DFT results

compound & symmetry & case & experiment & method & remark & result \\
\hline
MgAl2O4 spinel & Fd-3m & +0.75% strain applied along the [111] axis & - & DFT (PBEsol) & doubtful: the k-mesh, or the interpolation on it, may be too coarse & onset of strong absorption (10 per μm) 5.720 eV \\
Hf2Pt3Cu3 intermetallic & Pmmm & external pressure of 1.5 GPa & - & DFT (r2SCAN) & - & density of states within about 0.2 eV of the Fermi level 0.648 states/eV per atom \\
Sr3V2O8 (strontium vanadium oxide) & R-3m & - & band gap = 3.45 eV (powder, 295 K, UV-visible diffuse reflectance) & DD-PBE0 & - & calculated smallest direct gap 6.431 eV \\
Tl2O2ClBr & Pmm2 & - & - & GW (G0W0 from HSE06) & - & calculated band gap 2.06 eV \\
Ti7MnB8 & Cm & - & - & PET-OMat-S (machine-learned potential) & - & lowest optical phonon at the zone centre (negative if imaginary) 196.6 cm⁻¹ \\
ScNbCo4 intermetallic & F-43m & - & - & TM & - & density of states within about 0.2 eV of the Fermi level 1.292 states/eV per atom \\
WCoNi2Si5 (tungsten cobalt nickel silicide) & Imm2 & - & - & PET-OMat-S (machine-learned potential) & - & shear modulus (Hill average) 50.05 GPa; Young's modulus (Hill average) 136.1 GPa; Poisson's ratio (Hill average) 0.359; longitudinal speed of sound in a polycrystal 5.805 km/s; transverse speed of sound in a polycrystal 2.722 km/s; elastic Debye temperature 381.5 K \\
TaSi3C4 & R3m & - & - & DFT (PBEsol) & - & volume 11.3 Å³/atom \\
K2PuCl6 (potassium plutonium chloride) & P-3m1 & - & - & HISS & doubtful & mean electron mass 3.69 m_e \\
HfPt2S3Se3 & P3m1 & - & - & SCAN+rVV10 & - & calculated band gap 0.45 eV \\
TiCo4Ir intermetallic & F-43m & - & - & revTPSS & doubtful & density of states within about 0.2 eV of the Fermi level 1.131 states/eV per atom; spin polarisation near the Fermi level -54.95 %; largest spin moment on one atom 1.574 μB \\
MoTiSn2Se8 (molybdenum titanium tin selenide) & C2/m & - & - & DFT (r2SCAN) & - & density of states within about 0.4 eV of the Fermi level 0.498 states/eV per atom \\